| formula | space group | system | method | remark | result | measured |
|---|---|---|---|---|---|---|
| orthorhombic ordered Ge$_{0.5}$Si$_{0.5}$O$_2$ | Cmmm | -2% [100] uniaxial strain | rigid-ion Morse (force field) | - | energy relative to the unstrained cell 4.066 meV/atom; uniaxial stress, positive in tension -7.518 GPa | - |
| B2 LiHg | - | - | PBE+D3 | - | bulk modulus 34 GPa | - |
| rhombohedral Ta$_2$CS | R-3m | - | DFT-PBE | without LO-TO splitting | highest zone-center phonon 688 cm-1 | - |
| O3-type NaCrS$_2$ | - | - | DFT-PBE | - | volume 18.1 Å³/atom | volume = 17.77 Å³/atom (300 K, diffraction) |
| MnCoSn2O6 | R3 | -2.4% biaxial strain in the (0001) plane | DFT-PBEsol | - | volume 11.2 Å³/atom | - |
| hexagonal CrSi$_2$ | P6$_4$22 | -1.2% [0001] uniaxial strain | DFT-PBEsol | - | electron effective mass 0.81 m_e | unstrained CrSi2 (C40, P6222): electron mass = 12 m_e (density-of-states) |
| rhombohedral AgTaO$_3$ | R-3c | -1.5% [0001] uniaxial strain | DFT (LDA) | - | hole mass (harmonic mean over directions) 1.937 m_e; energy relative to the unstrained cell 1.422 meV/atom; uniaxial stress, positive in tension -2.562 GPa | - |
| Mn2AuAl | Pmmm | +1.5% biaxial strain in the (001) plane, other dimensions held | PET-OMat-S (machine-learned potential) | - | energy relative to the unstrained cell 4.394 meV/atom; mean in-plane stress, positive in tension 3.019 GPa | - |
| orthorhombic KLaTi$_2$O$_6$ | Amm2 | - | DFT-r2SCAN | - | lowest optical phonon at the zone centre (negative if imaginary) 32.95 cm⁻¹; mean electronic relative permittivity 5.772; long-wavelength refractive index (mean over directions) 2.402 | - |
| tetragonal ScTaO$_4$ | P-4m2 | - | DFT-PBE | - | computed band gap 2.57 eV | - |
| hexagonal TiS$_2$ | P6$_3$/mmc | - | GFN1-xTB (tight binding) | - | volume 17.1 Å³/atom | TiS2 (C2/m): volume = 39.12 Å³/atom (diffraction) |
| CsCl-type MnPd | - | - | DFT-PBE | - | density of states within about 0.4 eV of the Fermi level 0.593 states/eV per atom; largest spin moment on one atom 3.892 μB | MnPd (P4/mmm): ordered moment = 4.4 μB (for Mn, neutron diffraction) |
| tetragonal ordered AlSb$_{0.5}$As$_{0.5}$ | P-4m2 | - | GW (G0W0 from LDA) | - | computed smallest direct gap 1.048 eV | - |
| rhombohedral ordered Hg$_{0.5}$Zn$_{0.5}$Se | R3m | constrained to the HgZnS$_2$ lattice | r2SCAN+rVV10 | - | computed smallest direct gap 0.241 eV | - |
| WRe2S3Se3 | - | sheet, +2% biaxial strain in its plane | DFT-r2SCAN | doubtful | electron affinity 4.31 eV | - |
| tetragonal KLaRu$_2$O$_6$ | P4/mmm | -3% biaxial strain parallel to (100) | DFT-PBEsol | - | volume 11.5 Å³/atom | - |